| formula | symmetry | case | theory | remark | result | expt. |
|---|---|---|---|---|---|---|
| ordered MoS0.75Te1.25 | Cm | -2.25% uniaxial strain along [100] | rev-vdW-DF2 | - | calculated direct band gap 0.290 eV | - |
| WSSe | P-6m2 | -2.4% biaxial strain in the (0001) plane | GFN1-xTB (tight binding) | - | volume per atom 17.2 Å^3/atom | - |
| Al2In2NSb3 | R3m | - | PET-OMAD-S (machine-learned potential) | without LO-TO splitting | top zone-centre optical mode 701 cm-1 | - |
| tetragonal LaVO4 | I41/amd | +3% biaxial strain in the (100) plane, other dimensions held | PBEsol | - | strain energy 23.58 meV per atom; mean biaxial stress (tension positive) 8.065 GPa | - |
| Mg2GeSiN4 | Pc | +1% uniaxial strain along [100] | LDA | - | maximum first-shell Si–neighbour separation r_max 1.765 Å; average transverse strain -0.217 % | - |
| CaGe6N8 | Imm2 | - | PBE | - | calculated direct band gap 3.257 eV | - |
| GaB3N2P2 | Imm2 | +0.8% biaxial strain in the (010) plane | MACE-MPA-0+D3(BJ) (machine-learned potential) | doubtful: it relaxed to a cell whose proportions differ from the given one's by over 8% | volume per atom 14.0 Å^3/atom | - |
| BiIn | Pmmn | - | r2SCAN+D4 | doubtful | average vF 11.20 10⁵ m/s | - |
| ScYP2 | P4/mmm | - | PBEsol | - | DOS within ~0.2 eV of EF 0.116 states/eV per atom; Voigt–Reuss–Hill shear modulus 62.93 GPa; modulus of elasticity (Hill average) 154.8 GPa; second-order elastic constant C11 174.9 GPa; second-order elastic constant C12 81.71 GPa; second-order elastic constant C13 29.73 GPa | - |
| MoW2Si6 | C222 | +3% biaxial strain in the (001) plane | PBEsol | - | lattice parameter a 4.713 Å; b 8.171 Å; lattice constant c 6.475 Å; volumetric mass density 8.419 g/cm^3; mean nearest-neighbour distance 2.543 Å; smallest first-neighbour distance of tungsten 2.560 Å | - |
| Al2Ga2SiO8 | C2/m | -0.8% biaxial strain in the (001) plane | PBE | - | lattice parameter a 12.04 Å; b 2.896 Å; lattice constant c 9.290 Å; volumetric mass density 4.420 g/cm^3; mean nearest-neighbour distance 1.829 Å; smallest first-neighbour distance of aluminum 1.867 Å | - |
| hexagonal AlPdY | P-62m | - | PBEsol | - | volumetric mass density 6.344 g/cm^3; mean nearest-neighbour distance 2.750 Å; lattice parameter a 7.256 Å; lattice constant c 3.828 Å; average distance from the Pd site to the atoms in its nearest-neighbour shell 2.804 Å | a = 7.22, c = 3.943 Å (300 K, X-ray powder diffraction) |
| Nb8C3N5 | Amm2 | +0.75% uniaxial strain along [010] | PBEsol | - | maximum first-shell Nb–neighbour separation r_max 2.261 Å; average transverse strain -0.124 % | - |
| Ti2HfC3 | C2/m | -1% uniaxial strain along [100] | PET-MAD-S 1.6 (machine-learned potential) | - | strain energy 1.358 meV per atom; stress along the uniaxial loading direction (positive for tension) -3.942 GPa | - |
| TiZrMg4O8 | C2/m | +4.5% uniaxial strain along [001], other dimensions held | MACE-MPA-0+D3(BJ) (machine-learned potential) | - | strain energy 20.36 meV per atom; stress along the uniaxial loading direction (positive for tension) 12.21 GPa | - |
| WHfC2 | P4/mmm | on the lattice of HfTiC2 | PBE | - | compression modulus 287 GPa | - |